Simulation summary

Q: What does DFT-r2SCAN give for RbVTeO6 in #1?
A: The high-frequency dielectric constant ε∞ is 4.76, the wavenumber of the softest optical phonon is 44 cm⁻¹, the wavenumber of the highest vibrational mode at the Brillouin zone center with TO–LO splitting is 989 cm⁻¹, the maximum principal-axis Born charge Z* for V is 10.09 e and the maximum principal refractive index n_max is 2.27.

Task: estimate the DFT-r2SCAN result for Zr3B2N2 in #166.
Answer: magnetic moment 0.00 μ_B/atom

Q: What does DFT-r2SCAN give for tetragonal LaOCl?
A: The crystal density is 5.36 g cm⁻³, the formation energy ΔEcp relative to the most competing phases is -206 meV atom⁻¹ and the cohesive energy is 6.20 eV/atom.
Experimentally, it has a density of 5.41 g/cm³.

Task: estimate the r2SCAN, for the best-conducting or the mean polarisation result for BaBiPo2Te in P21/m (wavelength: 633, thickness: 10) (remark: above a zero of ε1 at 3.78 eV that is too damped to count).
Answer: lowest plasmon energy for the electric field along the most conductive direction or averaged over directions 12.48 eV

Q: What does RPBE give for L12 PtCu3 (compare: elements)?
A: The V_RPBE is 13.32 A^3/atom and the formation energy computed using the RPBE functional is -0.142 eV/atom.
In the lab, it shows a formation enthalpy of -43.2 kJ/mol.

Task: estimate the PBEsol, from the optical spectrum result for NbCr2Al in #131 (wavelength: 633, thickness: 10).
Answer: Drude plasma energy ħω_p 2.67 eV

Q: What does PBEsol, Reuss's bound at 300 K give for CsCl-type YbAg?
A: The Reuss lower bound on the bulk modulus at room temperature from GGA-PBEsol is 51.9 GPa.

Q: What does DFT-r2SCAN give for RbSr(CO3)F in P-6m2?
A: The formation energy from the elements is -2.60 eV/atom.

Task: estimate the QSGW result for YAgS2 in #164.
Answer: QSGW direct band gap 3.25 eV

Q: What does r2SCAN+D4 give for Hg2AsBr in #51?
A: The minimum energy spacing between the highest and second-highest valence bands near the band edge is 0.00 eV, the effective hole mass mh* along the direction of smallest mass is 0.17 mₑ, the maximum eigenvalue of the hole effective-mass tensor is 12.67 mₑ, the energy separation to the next band at the valence band maximum is 0.03 eV and the heavier-carrier mean m* is 0.46 mₑ.

Task: estimate the DFT-r2SCAN result for GaSi2P in R3m.
Answer: maximum eigenvalue of the hole effective-mass tensor 0.84 mₑ, energy separation to the next band at the valence band maximum 0.00 eV, minimum CB to CB+1 separation ΔE_min around the CBM 0.16 eV, minimum energy spacing between the highest and second-highest valence bands near the band edge 0.00 eV, energy separation between the CBM and the opposite-spin conduction band edge 0.00 eV and energy separation between the VBM and the opposite-spin valence band edge 0.00 eV

Task: estimate the DFT-HSE06 result for LiIO2F2 in #4.
Answer: computed minimum vertical gap between the valence and conduction bands 6.05 eV